Computed values

With r2SCAN+rVV10, we obtain for polar Pca2₁ ZrO₂ with cation-site fractions of 3.12% Mg and 6.25% Ta (zero external stress, random alloy modelled by one Zr₂₉Ta₂MgO₆₄ SQS) (remark: not checked against measurements) a lattice constant a of 5.260 Å, a unit-cell edge b of 5.043 Å and a c-axis lattice parameter of 5.071 Å.
With HSE06 hybrid DFT, we obtain for wurtzite AlN with 2.08% Hf on the cation sublattice and 2.08% C on the anion sublattice (zero external stress, random alloy modelled by one Al₄₇HfCN₄₇ SQS) (remark: not checked against measurements) a lattice constant a of 3.123 Å and a c-axis lattice parameter of 4.961 Å.
Experimentally, Ga3 Pt5 (Cmmm) has a = 7.44, b = 8.031, c = 3.948 Å (diffraction, on the paper's own axes). Calculations on orthorhombic Ga3 Pt5 (No. 65) (unit cell chosen so that c < a < b) with r2SCAN meta-GGA (remark: the lattice has imaginary phonons at 295 K in one or more functionals) yield an a of 7.492 Å, a unit-cell edge length b of 8.020 Å and a c-axis lattice parameter of 3.960 Å.
With DFT (PBEsol), we obtain for polar Pca2₁ HfO₂ with cation-site fractions of 6.25% La and 6.25% Nb (film orientation (001), +2% biaxial strain, Hf₂₈La₂Nb₂O₆₄ simulation cell, one quasi-random structure) (remark: not checked against measurements) a lattice constant a of 5.357 Å, a unit-cell edge b of 5.158 Å and a c-axis lattice parameter of 5.020 Å.